Computed values

ZnMg3O4 [Pm-3m, cubic], uniaxial [110] strain of +1%, laterally clamped; PBE+U; ΔE vs. the undeformed cell 0.583 meV/atom; tension-positive uniaxial stress 2.992 GPa
alpha-quartz-type iron phosphate; r²SCAN (remark: not the ground state); largest single-site spin moment (m_max) 4.107 μB; vs experiment: FePO4 (Pnma): ordered moment = 4.15 μB (for Fe, at 2 K, by neutron diffraction, on a powder)
Zr5Hf2N7 [R-3m, rhombohedral], ε_biax = -0.75% in the (0001) plane; SevenNet-0 (machine-learned potential); mean atomic volume 12.0 A^3/atom
bismuth selenide, free-standing 2D crystal, in-plane εxx = εyy = +3%; HSE06; electron affinity 5.40 eV
CdKCO3F [P-6m2, hexagonal]; vdW-DF-cx; CBM effective mass 0.41 mₑ
CdCa2Ge [Fmmm, orthorhombic]; MS2; density of states N(E) averaged over approximately EF ± 0.4 eV 0.377 states/eV per atom
6H-SiC [P63mc], +1.5% biaxial strain in the (0001) plane, other dimensions held; PBE (remark: without LO-TO splitting); highest Γ-point phonon frequency 901 cm⁻¹; vs experiment: unstrained SiC (3-layer polytype, F-43m): highest zone-centre phonon = 795 cm⁻¹ (Raman)
Ge2SiN4 [R3m, rhombohedral], ε_biax = +0.75% in the (0001) plane; PBE0@PBE; calculated E_gap 3.74 eV